Simulation summary

r²SCAN predicts that Cs2P3 [Fmmm] has a net magnetization of 0.0 Bohr magnetons per atom. r²SCAN predicts that LiN3Ti2 [C2/m] has a crystal density of 4.29 g/cc, a cohesive energy Ec of 5.81 eV per atom and a Fermi-level density of states of 0.007 per eV per atom. r²SCAN gives Ca2GePd2 [Fdd2] a solar absorption efficiency of a flat surface of 43 %, a LSPR quality factor −ε′/ε″ (λ = 633 nm) of 0.36, a 633 nm reflectivity of 59 % and a luminous transmittance in daylight (10 nm film) of 36 %. r²SCAN predicts that BBeIr2Lu [P4/mmm] has an average volume per atom of 14 A^3/atom. HSE06 gives ordered GeI0.5Cl1.5 [Pm] a theoretical bandgap of 3.3 eV. HSE06 predicts that SrZnO2 [P4/mmm] has an average volume per atom of 14 A^3/atom. Measurements on SrZnO2 (Pnma) find a volume of 13.90 Å³/atom (diffraction). r²SCAN predicts that F6PbSe [R-3] has a net magnetization of 0.0 Bohr magnetons per atom. r2SCAN+rVV10 predicts that KMn4SbSe3 [I4mm] has a crystal density of 4.65 g/cc, an energy above the lowest-energy combination of other phases of 84 meV per atom, a cohesive energy Ec of 3.62 eV per atom and a Fermi-level density of states of 0.16 per eV per atom.